Crystal  Symmetry  expt.  Method  Result
BAs doped to 10^19 cm⁻³ with germanium and grown at 900 °C with the anion chemical potential a fraction 0.5 of the way from the anion-poor to the anion-rich limit  -  -  VASP (PBEsol)  log₁₀ of the valence-band hole concentration in cm⁻³ 19.00; acceptor ionization energy EA 0.0490 eV; log₁₀ of the solute saturation concentration in cm⁻³ 18.67; solute supersaturation Δμ 0.109 eV
barium disilicate  Pmn2_1  BaSi2O5 (Pnma): volume = 15.05 Å³/atom (diffraction)  r²SCAN  cell volume per atom 15.2 Å³/atom
Ag2CrO2  P-3m1  -  r²SCAN  ΔHf -1.33 eV atom⁻¹
rutile MgF2  P42/mnm  longitudinal speed of sound = 7.41 km/s (rutile, polycrystal, 298 K, ultrasonic pulse), transverse speed of sound = 4.14 km/s (rutile, polycrystal), Debye temperature = 535 K (tetragonal, single crystal)  r2SCAN, from the elastic constants  longitudinal sound velocity vl (polycrystalline average) 7.49 km s⁻¹; polycrystalline transverse sound velocity 4.16 km s⁻¹; Debye temperature θD calculated from elastic constants 614 K